Computed values

PbSrPBr (space group R3m)
functional: rev-vdW-DF2
volume: 31 Å³/atom

BaLaFeSnO6 (space group Pc), magnetic ordering: ferromagnetic
functional: GGA-PBEsol
volume: 13 Å³/atom

C18Br6 (space group Fdd2), under 1.5 GPa pressure
functional: HSE06+D3(BJ)
volume: 17 Å³/atom
experiment: C18Br6 (Fdd2) at ambient pressure: volume 19.28 Å³/atom (150 K, diffraction)

GaSF (space group P3m1), under 2 GPa pressure
functional: r²SCAN+D3(BJ)
volume: 18 Å³/atom

Ti2CSb (space group P63/mmc)
functional: HSE
volume: 15 Å³/atom

UFe3B2 (space group P6/mmm)
functional: r²SCAN
volume: 10 Å³/atom
experiment: volume 11.04 Å³/atom (diffraction)

CsCl-type BaO
functional: AFQMC
volume: 18 Å³/atom

FeNi4Zn2Sn (space group P4/mmm)
functional: MACE-MPA-0 (machine-learned potential)
remark: not the ground state; doubtful: it relaxed to a cell whose proportions differ from the given one's by over 8%
volume: 13 Å³/atom

HfZr3S6Se2 (space group R-3m)
functional: MACE-MPA-0+D3(BJ) (machine-learned potential)
volume: 23 Å³/atom

In2Ga3P4Sb (space group R3m), uniaxial strain ε = -1.5% along [11-20]
functional: GGA-PBEsol
volume: 24 Å³/atom

In3GaP4 (space group I-42m)
functional: BEEF-vdW
volume: 25 Å³/atom

Cd2Pb3S3Se2 (space group R-3m)
functional: WC
volume: 24 Å³/atom

Ba2AlBiO6 (space group Fm-3m)
functional: r²SCAN
volume: 13 Å³/atom

BaNiGe2 (space group Cmcm)
functional: r²SCAN+rVV10
volume: 21 Å³/atom

Ru6CoNi3 (space group P4mm), -1.2% biaxial strain in the (001) plane
functional: PET-OMat-S (machine-learned potential)
volume: 13 Å³/atom

GaAlNBi (space group Pmn21), (010) in-plane biaxial strain of +2.4%
functional: r²SCAN+D3(BJ)
volume: 20 Å³/atom